First-principles data

| Formula | Space group | Case | measured | Method | Remark | Volume [Å³ per atom] |
|---|---|---|---|---|---|---|
| δ-Ni$_{2}$Al$_{3}$ | - | under uniaxial strain of +0.8% in the [0001] direction | - | EAM (force field) | - | 15.8 |
| Sn$_{2}$Ge$_{3}$Te$_{5}$ | C2/m, No. 12 | - | - | PET-OMat-S (machine-learned potential) | - | 29.4 |
| Mo$_{3}$WN$_{4}$ | P$\bar{3}$m1, No. 164 | (0001) in-plane biaxial strain of +4.5% | - | PET-OMat-S (machine-learned potential) | - | 10.8 |
| MoCrN$_{2}$ | P$\bar{3}$m1, No. 164 | (11$\bar{2}$0) in-plane biaxial strain of -0.75% | - | MACE-MPA-0 (machine-learned potential) | - | 9.2 |
| V3Ga | Cmmm | - | - | LAK | - | 14.2 |
| Hf2ZrC3 | Fmmm | - | - | GGA-PBE | - | 12.7 |
| hexagonal PbPt | - | (10$\bar{1}$0) in-plane biaxial strain of +1% | unstrained PbPt (P63/mmc): volume 21.49 Å³/atom (diffraction) | GGA-PBE | - | 23.2 |
| Ru$_{4}$NbTaTi$_{2}$ | P4/mmm, No. 123 | - | - | r²SCAN | - | 15.1 |
| Ba2PbTi3O9 | P4/mmm | - | - | GGA-PBEsol | - | 12.4 |
| CdB$_{2}$HfO$_{6}$ | R$\bar{3}$, No. 148 | (0001) in-plane biaxial strain of +0.8% | - | GGA-PBEsol | - | 10.9 |
| CrMo$_{3}$S$_{4}$Se$_{4}$ | P3m1, No. 156 | under uniaxial strain of +1.6% in the [11$\bar{2}$0] direction | - | GFN1-xTB (tight binding) | doubtful: it relaxed to a cell whose proportions differ from the given one's by over 8% | 18.2 |
| SnCuAg$_{2}$ | Pm, No. 6 | - | - | GGA-PBE | - | 17.9 |
| lonsdaleite (C) | P63/mmc | -1% biaxial strain in the (0001) plane | unstrained C (P63/mmc): volume 5.56 Å³/atom (diffraction) | MACE-MPA-0 (machine-learned potential) | - | 5.7 |
| Co$_{7}$Fe$_{9}$ | Pm$\bar{3}$m, No. 221 | - | - | MEAM (force field) | - | 11.7 |
| Cd3ZnSe4 | P3m1 | -2.25% biaxial strain in the (0001) plane | - | Stillinger-Weber (force field) | - | 25.5 |
| SnSSe | P3m1, No. 156 | - | - | PBE+D3(BJ) | - | 24.2 |